First-principles data

Pr12Ni6Ge [Im-3] by linear response in PBEsol -> electron-phonon coupling constant λ 0.89
tetragonal FeAlSi [#107] by DFT (r2SCAN) -> incompressibility 164 GPa
orthorhombic LaBO3 [#62] by HSE06+D3 -> HSE06 maximum zone-center phonon frequency without the non-analytical term correction 1420 1/cm, strongest IR line intensity normalized to the sum of all IR intensities, calculated with HSE06 29 %, HSE06 integrated intensity of the strongest infrared band 1176 km/mol per formula unit, volume-normalized sum of all IR mode intensities calculated with HSE06 68.00 km/mol per Å³, wavenumber of the most intense infrared band calculated with HSE06 1308 1/cm
Na2Nb4O11 [R-3c] by r2SCANh -> calculated smallest direct gap 4.21 eV, bandgap calculated with spin–orbit coupling (SOC) 3.96 eV, mass density 4.85 g/cm3, decomposition energy ΔE_d (compound minus competing phases) 7 meV/atom [expt.: Na2Nb4O11 (C2/c): band gap 3.6 eV (powder), density 4.82 g/cm³ (X-ray density)]
monoclinic V3S4 [#12] by DFT (r2SCAN) -> largest local moment 1.84 μ_B, magnetization 0.00 T, E(lowest non-FM order) − E(FM) -107 meV per magnetic atom
monoclinic RbSc5Te8 [#12] by r2SCAN+rVV10 -> E_f -1.47 eV atom⁻¹
Cu2MgSiTe4 [I-42m] by HSEsol -> calculated band gap 1.63 eV
rhombohedral CaSeO3 [#148] by Boltzmann equation in r2SCAN -> proportion of κ_L due to wave-like phonon tunnelling at 300 K (Boltzmann equation, r2SCAN) 26.48 %, κ_ph anisotropy ratio (max/min, 300 K, r2SCAN-BTE) 1.17, lowest directional κ_L at 300 K (r2SCAN, phonon BTE) 1.83 W/m·K, mean fractional phonon linewidth at T = 300 K from r²SCAN Boltzmann transport calculations 3.51 %, directionally averaged lattice contribution to the thermal conductivity at 300 K (DFT, r2SCAN) 1.93 W/m·K